When rock-salt EuS [Fm-3m] is calculated with vdW-DF3-opt2 (remark: without LO-TO splitting), the top zone-centre optical mode is 216 cm-1. Experimentally, it has a zone-centre TO phonon of 178.4 cm⁻¹ (cubic, IR measurement).
We ran vdW-DF-cx on ilmenite NiTiO3 [R-3] (remark: without LO-TO splitting) and found that its top zone-centre optical mode is 657 cm-1. Experiment gives it a highest zone-centre phonon of 705 cm⁻¹ (powder, Raman spectroscopy).
We ran PET-MAD, harmonic, on a structure that the potential relaxed and DFT didn't on B2 TlCl (remark: without LO-TO splitting) and found that its top zone-centre optical mode is 49 cm-1. In experiments on it, the zone-centre TO phonon is 63.7 cm⁻¹ (single crystal, 298 K).
When corundum-type Cr2O3 is calculated with LAK (remark: without LO-TO splitting), the top zone-centre optical mode is 671 cm-1.
When pyrope garnet Mg3Al2Si3O12 is calculated with HSEsol (remark: without LO-TO splitting), the top zone-centre optical mode is 1088 cm-1.
We ran B3LYP on zinc-blende GaAs [F-43m] (remark: without LO-TO splitting) and found that its top zone-centre optical mode is 256 cm-1. In experiments on it, the highest zone-centre phonon is 267.5 cm⁻¹ (zone-centre TO phonon).
We ran DFT-HSE06 on Na2IrO3 [C2/m] (remark: without LO-TO splitting) and found that its top zone-centre optical mode is 591 cm-1.
We ran RPBE on ferroelectric NaNO2 (remark: without LO-TO splitting) and found that its top zone-centre optical mode is 1295 cm-1. Measurements on NaNO2 (Imm2) find a highest zone-centre phonon of 1327 cm⁻¹ (powder, Raman).
We ran B3LYP on chalcopyrite CuInS2 [I-42d] (remark: without LO-TO splitting) and found that its top zone-centre optical mode is 312 cm-1. Experiment gives CuInS2 (I-42d) a highest zone-centre phonon of 328 cm⁻¹ (infrared spectroscopy).
We ran revPBE+D3 on AlTi4N3 [P63/mmc] (remark: without LO-TO splitting) and found that its top zone-centre optical mode is 642 cm-1. Experiment gives it a highest zone-centre phonon of 592 cm⁻¹ (300 K, Raman scattering).
When Ti2AlC MAX phase is calculated with BLYP (remark: without LO-TO splitting), the top zone-centre optical mode is 602 cm-1.
We ran PET-OMat, harmonic, on a structure that the potential relaxed and DFT didn't on chalcopyrite CuGaS2 (remark: without LO-TO splitting) and found that its top zone-centre optical mode is 343 cm-1. Measurements on it find a highest zone-centre phonon of 372 cm⁻¹ (chalcopyrite, Raman spectroscopy).
We ran r²SCAN0 on Cs2AgBiBr6 [Fm-3m] (remark: without LO-TO splitting) and found that its top zone-centre optical mode is 181 cm-1. In experiments on it, the highest zone-centre phonon is 177 cm⁻¹ (by Raman spectroscopy, on a single crystal).
We ran revTPSS on cubic TlI (remark: without LO-TO splitting) and found that its top zone-centre optical mode is 36 cm-1. In experiments on it, the zone-centre TO phonon is 52 cm⁻¹ (CsCl type).
We ran r²SCANh on tetragonal Na3PS4 [P-421c] (remark: without LO-TO splitting) and found that its top zone-centre optical mode is 571 cm-1. In experiments on it, the highest zone-centre phonon is 570 cm⁻¹ (powder, 100 K, Raman).
We ran HSE06+D3 on Li3NiCoMnO6 [C2] (remark: without LO-TO splitting) and found that its top zone-centre optical mode is 649 cm-1.
When rock-salt NaF [Fm-3m] is calculated with MS2 (remark: without LO-TO splitting), the top zone-centre optical mode is 250 cm-1. In experiments on it, the highest zone-centre phonon is 250.5 cm⁻¹.
We ran PBEsol, harmonic, on the crystal relaxed again in that on delafossite CuGaO2 (remark: without LO-TO splitting) and found that its top zone-centre optical mode is 705 cm-1. Experiment gives it a highest zone-centre phonon of 729 cm⁻¹ (rhombohedral delafossite, Raman spectroscopy).
We ran PET-OMat, harmonic, on a structure that the potential relaxed and DFT didn't on AgGaTe2 [I-42d] (remark: without LO-TO splitting) and found that its top zone-centre optical mode is 190 cm-1.
When xenotime-type ScPO4 is calculated with BLYP (remark: without LO-TO splitting), the top zone-centre optical mode is 1008 cm-1.
When type-a KCuF3 is calculated with MS2 (remark: without LO-TO splitting), the top zone-centre optical mode is 502 cm-1.
We ran optB88-vdW on rock-salt LiBr [Fm-3m] (remark: without LO-TO splitting) and found that its top zone-centre optical mode is 163 cm-1. In the lab, LiBr (Fm-3m) shows a highest zone-centre phonon of 171 cm⁻¹ (film, 295 K, far-infrared transmission minimum).
When Sc3CrO6 [R-3] is calculated with DFT-PBEsol (remark: without LO-TO splitting), the top zone-centre optical mode is 679 cm-1.
When pyrophanite (MnTiO3) is calculated with RPBE (remark: without LO-TO splitting), the top zone-centre optical mode is 622 cm-1. As measured, it has a highest zone-centre phonon of 684 cm⁻¹ (ilmenite, ceramic, 300 K, Raman spectroscopy).